DFT results

rhombohedral Sc<sub>3</sub>GaO<sub>6</sub> (R3) by DFT (PBEsol) -> D<sub>calc</sub> 4.494 g/cc, mean nearest-neighbour distance 2.009 Å, lattice parameter a 5.245 Å, c-axis lattice parameter 13.99 Å, mean distance d<sub>avg</sub> of the 6 nearest atoms from the Sc site 2.119 Å
hexagonal ordered Ti<sub>0.5</sub>Zr<sub>0.5</sub>N (P-6m2) by LAK -> DOS within ~0.2 eV of E<sub>F</sub> 0.296 states/eV per atom, Fermi-surface average of v<sub>F</sub> 4.759 10⁵ m/s
perovskite calcium manganate (Pnma) by DFT (r2SCAN) (remark: not the ground state) -> largest atomic spin magnetic moment 2.790 Bohr magnetons, total-energy difference E − E_P63/mmc -78.93 meV per atom; vs observed: ordered moment = 2.75 μB (orthorhombic perovskite, for Mn)
rhombohedral ordered LiTa<sub>0.5</sub>Nb<sub>0.5</sub>O<sub>3</sub> (R3), (0001) in-plane biaxial strain of +2% by RPBE -> calculated lowest direct bandgap 4.088 eV
monoclinic PtPdSi<sub>2</sub> (P2<sub>1</sub>/m), (001) in-plane biaxial strain of -2% by r2SCAN+rVV10 -> DOS within ~0.2 eV of E<sub>F</sub> 0.230 states/eV per atom
tetragonal Mn<sub>2</sub>Au<sub>3</sub>Ni<sub>3</sub> (P-4m2), at the lattice parameters of Mn<sub>2</sub>Pd<sub>3</sub>Ni<sub>3</sub> by DFT (PBE) -> net magnetization 1.14 μB/atom
trigonal ordered MoSSe<sub>0.25</sub>Te<sub>0.75</sub> (P3m1) by MACE-MPA-0 (machine-learned potential) (remark: doubtful: it includes the strain energy of another functional's geometry) -> E<sub>f</sub> -0.55 eV per atom
L10 FePt (P4/mmm) by optB88-vdW -> volume 14.1 Å³ per atom; vs observed: volume = 13.80 Å³/atom (diffraction)